Computed values

ordered Hf0.25Zr0.75N (space group R-3m, rhombohedral)
functional: GGA-PBEsol
resistivity at 300 K: 12.3 μΩ cm

Y2RuGa4Ge2 (space group I4/mmm, tetragonal)
functional: r²SCAN
resistivity at 300 K: 44.4 μΩ cm

Nb2Se2S (space group P2_1/m, monoclinic)
functional: GGA-PBEsol
resistivity at 300 K: 237.6 μΩ cm

ZnTi4N3 (space group P6_3/mmc, hexagonal)
functional: r²SCAN
resistivity at 300 K: 67.4 μΩ cm

L12 NbRu3 (space group Pm-3m, cubic)
functional: r²SCAN
resistivity at 300 K: 13.2 μΩ cm

rock-salt ZrAs
functional: GGA-PBEsol
resistivity at 300 K: 34.6 μΩ cm
lab value: ZrAs (P63/mmc): resistivity = 393 μΩ cm (powder, 300 K, four-lead)

rock-salt NdSe (space group Fm-3m)
functional: r²SCAN
resistivity at 300 K: 30.7 μΩ cm
lab value: resistivity = 60 μΩ cm (NaCl type)

ScPt2In2 (space group P-3m1, trigonal)
functional: r²SCAN
resistivity at 300 K: 9.1 μΩ cm

Tb2Rh4Ga3 (space group Cmce, orthorhombic)
functional: r²SCAN
resistivity at 300 K: 52.2 μΩ cm

TiMoB2 (space group Amm2, orthorhombic)
functional: GGA-PBEsol
resistivity at 300 K: 13.0 μΩ cm

MoP (space group P-6m2)
functional: GGA-PBEsol
resistivity at 300 K: 10.1 μΩ cm

Hf6C5 (space group C2/m)
functional: r²SCAN
resistivity at 300 K: 17.2 μΩ cm

ScNi4In (space group F-43m, cubic)
functional: r²SCAN
resistivity at 300 K: 23.5 μΩ cm

Y4As3S (space group I4/mmm, tetragonal)
functional: r²SCAN
resistivity at 300 K: 18.3 μΩ cm